DFT results

rSCAN run on RbK2LaCl6 (R3) finished: calculated energy gap = 5.29 eV
r²SCAN run on CsYTe2 (P63/mmc) finished: calculated energy gap = 1.72 eV
HSE06 run on ScTiP2 (I41/amd) finished: calculated energy gap = 0.00 eV
PBEsol run on LiZrPdIn (F-43m) finished: calculated energy gap = 0.69 eV
HSE06 run on δ-AuSn, under uniaxial strain of -1% in the [0001] direction finished: calculated energy gap = 0.00 eV; vs experiment: unstrained AuSn (B8_1, P63/mmc): band gap = 0 eV (a metal, no gap)
r²SCAN run on Ce2N2Se (P-3m1), -3% biaxial strain in the (0001) plane, other dimensions held finished: calculated energy gap = 1.03 eV
HSE06 run on Sr2Ca2SbBiO (I4mm), under uniaxial strain of -1% in the [001] direction finished: calculated energy gap = 1.40 eV
TPSSh run on CsInSe (C2/m) finished: calculated energy gap = 1.58 eV
HSE06 run on Sc2HfMn (P4/mmm) finished: calculated energy gap = 0.00 eV
PBEsol run on lanthanum aluminum oxide (Imma) finished: calculated energy gap = 3.73 eV; vs experiment: LaAlO3 (amorphous): band gap = 5.6 eV
HSE06 run on CaRuNiSi2 (I-4m2) finished: calculated energy gap = 0.00 eV
GW (G₀W₀@r2SCAN) run on Pb6CdSe7 (I4/mmm) finished: calculated energy gap = 0.94 eV
TM run on Ta8MnMo (P-1), P = 10 GPa finished: calculated energy gap = 0.00 eV
PBEsol run on Ga4N3As (P3m1), +3% uniaxial strain along [1-100] finished: calculated energy gap = 0.00 eV
HSE12s run on SrZn2SnSi (I4mm), with the lattice vectors of SrZn2GaSi finished: calculated energy gap = 0.00 eV
WC run on CrMoIr8 (P4/m) finished: calculated energy gap = 0.00 eV
HSE06 run on chalcopyrite silver aluminum disulfide, +1.2% isotropic strain within the (001) plane finished: calculated energy gap = 3.14 eV; vs experiment: unstrained AgAlS2 (chalcopyrite, I-42d): band gap = 3.13 eV
HSE06 run on Ca2CdP2 (P3m1) finished: calculated energy gap = 1.43 eV; vs experiment: Ca2CdP2 (Cmc21): optical gap = 1.98 eV (at an unstated temperature, by optical measurements)
LDA run on Au2Al (Cmc21) finished: calculated energy gap = 0.00 eV; vs experiment: Au2Al (phase not stated): band gap = 0 eV (metallic, no gap)
HSE06 run on SrSnSO6 (P312) finished: calculated energy gap = 4.73 eV
TASK run on LiFeI4 (I-4) finished: calculated energy gap = 1.69 eV
HISS run on MgHgZn2S4 (P-4m2) finished: calculated energy gap = 2.89 eV
HSE06 run on PtAlSi (P4/nmm), on the lattice of PtGaSi finished: calculated energy gap = 0.00 eV
evGW0@r2SCAN run on Zn3SSe2 (I-4m2), +2.4% biaxial strain in the (001) plane finished: calculated energy gap = 2.81 eV